Calculated properties

compound; space group; system; functional; volume per atom [Å3/atom]; lab value
InAlPSb; Pmm2; -; PBE; 27.8; -
Pt2Si; P-62m; -1.2% (0001) biaxial strain; PW91; 14.9; unstrained Pt2Si (I4/mmm): volume 15.49 Å³/atom (diffraction)
Mn2Pt3Ni3; Pmmm; -; MACE-MPA-0 (machine-learned potential); 13.5; -
NaCl-type InP; -; -; RPBE; 21.7; InP (F-43m): volume 25.03 Å³/atom (diffraction)
Cd2Cl3Br; P-6m2; -; r2SCAN; 30.7; -
SnZn3O4; P3m1; -; PBE; 13.9; -
SrAsFeCrO6; R3; -; PBE; 12.7; -
KLaSn2O6; P4/mmm; -; PBEsol; 13.4; -
HfZr3O8; P-4m2; ε_[110] = -3%, uniaxial; PET-MAD-S 1.6 (machine-learned potential); 11.1; -
W; Im-3m; -; LDA; 15.5; volume 15.85 Å³/atom (298 K, diffraction)
RbGeI3; P2_1/m; -; PBE; 46.3; RbGeI3 (Pm-3m): volume 43.07 Å³/atom (diffraction)
GeSi9; Cm; -; GFN1-xTB (tight binding); 22.2; -